When CsB$_2$F$_7$ in #7 is calculated with r2SCAN0, the volume is 17 Å³/atom. In experiments on Fe2P2O7 (P-1), the volume is 11.12 Å³/atom (diffraction). We ran DFT (r2SCAN) on Fe$_2$P$_2$O$_7$ in #2 and found that its volume is 11 Å³/atom. When LiBeAs (P4/nmm) is measured, the volume is 14.57 Å³/atom (diffraction). We ran DFT (PBE) on LiBeAs in P4/nmm and found that its volume is 14 Å³/atom. When tetragonal CeRu4B4 in #137 is calculated with DFT (r2SCAN), the magnetic moment is 0.0 Bohr magnetons per atom. We ran r2SCAN+U on NaCrW$_2$O$_8$ in #13 and found that its largest site-resolved magnetic moment is 2.41 μB, its saturation magnetization is 0.00 T and its energetic preference for ferromagnetism over the lowest-lying alternative ordering is -5 meV per magnetic atom. We ran r2SCAN+rVV10 on Cs$_3$Rb$_2$CuSb$_2$ in #166 and found that its mass per unit volume is 4.46 g/cm3, its decomposition energy (negative if stable) is -1 meV/atom and its cohesive energy per atom is 2.23 eV atom⁻¹. When Cs3MnCl5 (Cs3CoCl5 type, I4/mcm) is measured, the density is 3.3 g/cm³ (X-ray density). We ran r2SCAN+rVV10 on Cs$_3$MnCl$_5$ in #193 and found that its mass per unit volume is 3.71 g/cm3, its decomposition energy (negative if stable) is 92 meV/atom and its cohesive energy per atom is 3.45 eV atom⁻¹. We ran r2SCAN+U on Cr$_5$O$_6$ in #65 and found that its mass per unit volume is 5.06 g/cm3, its decomposition energy (negative if stable) is 166 meV/atom and its density of states at the Fermi energy is 0.08 per eV per atom.